Computed values

Q: What does PET-MAD-S 1.6 (machine-learned potential) give for InAgZr2 in P4/mmm, #123?
A: The wavenumber of the lowest-lying optical phonon at the Brillouin zone centre (negative if imaginary) is 87.49 cm⁻¹.

Task: estimate the PET-MAD-S 1.6 (machine-learned potential) result for W2VSi2C5 in P3m1.
Answer: wavenumber of the lowest-lying optical phonon at the Brillouin zone centre (negative if imaginary) 58.08 cm⁻¹

Q: What does GGA-PBEsol give for Fe9Ge in C2/m, #12 (5 GPa)?
A: The wavenumber of the lowest-lying optical phonon at the Brillouin zone centre (negative if imaginary) is 145.7 cm⁻¹.

Task: estimate the r2SCAN+D3(BJ)-ATM result for anticotunnite lithium oxide (under biaxial strain of -1.2% in the (001) plane).
Answer: wavenumber of the lowest-lying optical phonon at the Brillouin zone centre (negative if imaginary) 164.9 cm⁻¹, average high-frequency dielectric constant 2.860 and long-wavelength index of refraction (isotropic average) 1.691
When unstrained Li2O (Fm-3m) is measured, the electronic permittivity is 2.68 (infrared reflectivity) and the refractive index is 1.644 (at 589.3 nm, 293 K).

Q: What does r²SCAN give for Au5Ag3 in Amm2, #38?
A: The wavenumber of the lowest-lying optical phonon at the Brillouin zone centre (negative if imaginary) is 47.40 cm⁻¹.

Q: What does HSE give for InCuAu2 in I4/mmm, #139?
A: The wavenumber of the lowest-lying optical phonon at the Brillouin zone centre (negative if imaginary) is 65.99 cm⁻¹.

Q: What does GGA-PBEsol give for rutile SnO2 in P42/mnm (-3.6% biaxial strain in the (100) plane)?
A: The wavenumber of the lowest-lying optical phonon at the Brillouin zone centre (negative if imaginary) is 125.2 cm⁻¹.

Task: estimate the GGA-PBEsol result for ordered HgSe0.5S0.5 in C2/m, #12.
Answer: wavenumber of the lowest-lying optical phonon at the Brillouin zone centre (negative if imaginary) 14.10 cm⁻¹

Task: estimate the r²SCAN result for ZnN6 in C2, #5 (under biaxial strain of -0.8% in the (001) plane).
Answer: wavenumber of the lowest-lying optical phonon at the Brillouin zone centre (negative if imaginary) 50.44 cm⁻¹, average high-frequency dielectric constant 2.951 and long-wavelength index of refraction (isotropic average) 1.718

Task: estimate the r²SCAN result for CaGa2O4 in P21/m.
Answer: wavenumber of the lowest-lying optical phonon at the Brillouin zone centre (negative if imaginary) 126.7 cm⁻¹, average high-frequency dielectric constant 3.594 and long-wavelength index of refraction (isotropic average) 1.896
Measurements on CaGa2O4 (phase not stated) find a refractive index of 1.751 (at 589 nm, least principal value).

Q: What does PET-MAD-S 1.6 (machine-learned potential) give for Hf2Ge in I4/mcm, #140 (uniaxial strain ε = -0.5% along [110])?
A: The wavenumber of the lowest-lying optical phonon at the Brillouin zone centre (negative if imaginary) is 81.63 cm⁻¹.

Task: estimate the GGA-PBEsol result for LuCsSTe in R3m, #160.
Answer: wavenumber of the lowest-lying optical phonon at the Brillouin zone centre (negative if imaginary) 52.39 cm⁻¹, average high-frequency dielectric constant 6.613, long-wavelength index of refraction (isotropic average) 2.571 and Δn (n_e − n_o) -0.337

Q: What does r²SCAN give for MgSrBa2S4 in P2/m, #10?
A: The wavenumber of the lowest-lying optical phonon at the Brillouin zone centre (negative if imaginary) is -46.21 cm⁻¹, the average high-frequency dielectric constant is 4.692 and the long-wavelength index of refraction (isotropic average) is 2.166.

Q: What does r²SCAN give for Cr4MnCaSe8 in F-43m, #216 (uniaxial strain ε = +0.5% along [111])?
A: The wavenumber of the lowest-lying optical phonon at the Brillouin zone centre (negative if imaginary) is 81.88 cm⁻¹.

Task: estimate the GGA-PBEsol result for GaCd3Sr in I4mm, #107.
Answer: wavenumber of the lowest-lying optical phonon at the Brillouin zone centre (negative if imaginary) 52.15 cm⁻¹

Q: What does r²SCAN give for Na3SbS4 in P-43m?
A: The wavenumber of the lowest-lying optical phonon at the Brillouin zone centre (negative if imaginary) is 62.31 cm⁻¹.

Q: What does GGA-PBEsol give for RhNi3 in Pm-3m, #221?
A: The wavenumber of the lowest-lying optical phonon at the Brillouin zone centre (negative if imaginary) is 181.1 cm⁻¹.

Q: What does HSE give for AlPd2HfSr in I-4m2, #119?
A: The wavenumber of the lowest-lying optical phonon at the Brillouin zone centre (negative if imaginary) is 96.88 cm⁻¹.

Q: What does PET-OMat-S (machine-learned potential) give for Zn2PdNiAs2 in P-4m2, #115?
A: The wavenumber of the lowest-lying optical phonon at the Brillouin zone centre (negative if imaginary) is 63.11 cm⁻¹.

Task: estimate the GGA-PBEsol result for Al5CoLa in P4/mmm, #123.
Answer: wavenumber of the lowest-lying optical phonon at the Brillouin zone centre (negative if imaginary) 141.6 cm⁻¹, ρ_ab (phonon-limited, 300 K) 9.409 μΩ-cm, c-axis electron-phonon resistivity at room temperature 34.05 μΩ-cm, EPC constant λ 0.220 and average distance an electron travels between collisions at room temperature 14.56 nm

Task: estimate the GGA-PBEsol result for NiCu2Y6Mg3 in Cmmm, #65 (under biaxial strain of +1% in the (010) plane).
Answer: wavenumber of the lowest-lying optical phonon at the Brillouin zone centre (negative if imaginary) 56.76 cm⁻¹

Task: estimate the PET-OMAD-S (machine-learned potential) result for In2BAlAs4 in R3m, #160.
Answer: wavenumber of the lowest-lying optical phonon at the Brillouin zone centre (negative if imaginary) 35.18 cm⁻¹

Q: What does GGA-PBEsol give for zinc hexafluorotitanate (ZnTiF6) in Fm-3m, #225 (under biaxial strain of -1.5% in the (001) plane)?
A: The wavenumber of the lowest-lying optical phonon at the Brillouin zone centre (negative if imaginary) is -76.89 cm⁻¹, the average high-frequency dielectric constant is 2.523, the long-wavelength index of refraction (isotropic average) is 1.588 and the Δn (n_e − n_o) is 0.003.

Q: What does GGA-PBEsol give for AlGaZnTa in I-4m2, #119?
A: The wavenumber of the lowest-lying optical phonon at the Brillouin zone centre (negative if imaginary) is 110.9 cm⁻¹, the ρ_ab (phonon-limited, 300 K) is 16.21 μΩ-cm, the c-axis electron-phonon resistivity at room temperature is 14.14 μΩ-cm, the EPC constant λ is 0.257 and the average distance an electron travels between collisions at room temperature is 10.78 nm.